First-principles data

Calculations on Heusler Co2MnGa (Fm-3m) with r²SCAN yield a volume of 11.4 Å^3/atom.

Calculations on GaNbO4 (gallium niobate) (C2/m) with r²SCAN yield a volume of 12.5 Å^3/atom. Measurements on GaNbO4 (C2) find a volume of 12.59 Å³/atom (diffraction).

Calculations on Hg3O(AsO4) (P21/c) with r²SCAN yield a formation energy from the elements of -0.80 eV atom⁻¹.

Calculations on Pr2NiGa12 (P4/nbm) with r²SCAN yield a formation energy from the elements of -0.45 eV atom⁻¹.